Simulation summary

Calculations on the (331) surface of PtCuBe2 (Fm-3m) with r2SCAN yield a work function of 4.74 eV. Calculations on a (001) slab of Sc<sub>4</sub>AlN<sub>3</sub> (No. 59) with r2SCAN yield a work function of 2.74 eV. Calculations on a (103) slab of LiIr<sub>3</sub>O<sub>6</sub> (No. 58) with r2SCAN yield a work function of 4.80 eV. With r2SCAN+rVV10, we obtain for a (110) slab of Cu<sub>2</sub>PtGa (No. 123) a work function of 4.97 eV. With r2SCAN, we obtain for the (20-1) surface of LaTa2O6 (C2/m) a work function of 3.99 eV. With r2SCAN, we obtain for a (112) slab of TiCo<sub>5</sub> (No. 123) a work function of 4.52 eV. With r2SCAN, we obtain for a (010) slab of Ti<sub>3</sub>Ru<sub>6</sub>AlSi<sub>2</sub> (No. 71) a work function of 4.45 eV. With PBEsol, we obtain for a (001) slab of Ti<sub>2</sub>Al<sub>5</sub>Ge (No. 65) a work function of 4.12 eV. With r2SCAN, we obtain for the (0001) surface of SrTa2N2 (R-3m) a work function of 3.18 eV. With r2SCAN+rVV10, we obtain for a (100) slab of OsInGa<sub>2</sub> (No. 113) a work function of 4.65 eV. Calculations on a (114) slab of ordered Ni<sub>2</sub>Ge<sub>0.5</sub>Si<sub>0.5</sub> (No. 62) (no spin) with r2SCAN yield a work function of 4.95 eV. With r2SCAN, we obtain for a (113) slab of Ca<sub>3</sub>LaFe<sub>8</sub>As<sub>8</sub> (No. 123) a work function of 3.98 eV. In experiments on Ta (Im-3m), the work function is 4.1 eV (single crystal, (100) face, value recommended in a review of measurements). With r2SCAN, we obtain for a (100) slab of beta-tantalum (No. 136) a work function of 3.92 eV. Calculations on a (01-16) slab of Zr<sub>8</sub>Si<sub>2</sub>C<sub>7</sub> (No. 164) with r2SCAN yield a work function of 4.13 eV. With r2SCAN, we obtain for the (02-21) surface of CoNi3P8 (R-3) (no spin) a work function of 5.11 eV. With r2SCAN, we obtain for the (010) surface of Fe3Al3Si2 (P-1) a work function of 4.72 eV. With PBEsol, we obtain for the (151) surface of W4BeB4 (Cmcm) a work function of 4.87 eV. Calculations on the (110) surface of KCuAu4 (Cmmm) with r2SCAN yield a work function of 3.01 eV. Calculations on the (221) surface of Mo6ZnP (Pm-3) with r2SCAN yield a work function of 4.08 eV. Calculations on a (010) slab of TaNi<sub>5</sub>TeSe (No. 65) (no spin) with r2SCAN+rVV10 yield a work function of 4.46 eV. Calculations on the (10-10) surface of La2Si (P-62m) with r2SCAN yield a work function of 2.68 eV. Calculations on the (11-23) surface of Ta2MnCo3 (R-3m) with r2SCAN yield a work function of 4.52 eV. Calculations on a (10-1) slab of Zr<sub>6</sub>C<sub>5</sub>N (No. 12) with r2SCAN yield a work function of 3.53 eV. Calculations on the (001) surface of HfNiP (Pnma) (no spin) with r2SCAN yield a work function of 4.52 eV. With r2SCAN, we obtain for a (311) slab of Pd<sub>5</sub>Tl<sub>3</sub> (No. 15) a work function of 4.25 eV. Calculations on a (01-14) slab of Hf<sub>2</sub>Zr<sub>6</sub>N (No. 164) with r2SCAN yield a work function of 3.80 eV. With r2SCAN, we obtain for the (110) surface of Sc2TiN3 (I4/mmm) a work function of 2.41 eV. Calculations on a (10-11) slab of Pd<sub>3</sub>Te<sub>2</sub> (No. 155) with r2SCAN yield a work function of 4.72 eV. With r2SCAN+rVV10, we obtain for a (101) slab of HoErOs<sub>2</sub>B<sub>4</sub> (No. 11) a work function of 2.70 eV. Calculations on a (010) slab of ordered Cu<sub>2</sub>Te<sub>2.5</sub>Se<sub>0.5</sub> (No. 59) with r2SCAN yield a work function of 4.69 eV. Calculations on a (20-1) slab of HfZr<sub>2</sub>Ni<sub>2</sub> (No. 12) (no spin) with r2SCAN yield a work function of 3.21 eV. With r2SCAN, we obtain for a (131) slab of AcAl<sub>3</sub> (No. 63) a work function of 3.79 eV.